DFT results

1. Ti<sub>3</sub>B<sub>4</sub> in C2/m: SOGGA N(E) within ~0.4 eV of E<sub>F</sub> 0.410 states/eV per atom
2. RhAl<sub>3</sub> (0001) surface in P6<sub>3</sub>/mmc, 3.9 Å thick film: HSE06 hybrid DFT (remark: doubtful: it includes the strain energy of another functional's geometry) surface energy σ 1.76 J m-2
3. Cd<sub>2</sub>SeTe (100) surface in P4/nmm, 4.2 Å thick film: DFT (PBEsol) EA 4.14 eV
4. Li3TaO4 in C2/m, (010) surface, 6.1 Å film: HISS+SOC calculated smallest direct gap 6.950 eV [lab value: bulk Li3TaO4 (alloy, Fm-3m): smallest direct gap = 4.95 eV (diffuse reflectance)]
5. ZrNb2N in P4/nmm, (100) surface, 8.2 Å film: HSE06 hybrid DFT (remark: doubtful: it includes the strain energy of another functional's geometry) surface energy σ 2.43 J m-2
6. Ti<sub>2</sub>Ga<sub>5</sub> (100) surface in P4/mbm, 13.6 Å thick film: HSE06 hybrid DFT work function 3.91 eV
7. Cu3NiAl4 in P4/mmm: r2SCAN meta-GGA N(E) within ~0.4 eV of E<sub>F</sub> 0.215 states/eV per atom
8. ZnSe, substitutional Cd impurity at the Zn site, 1 out of 27: DD-r2SCANH calculated largest spacing between adjacent energy levels near the Fermi level 2.840 eV, calculated HOMO-LUMO gap 2.840 eV [lab value: undoped ZnSe (F-43m): band gap = 2.8 eV (bulk)]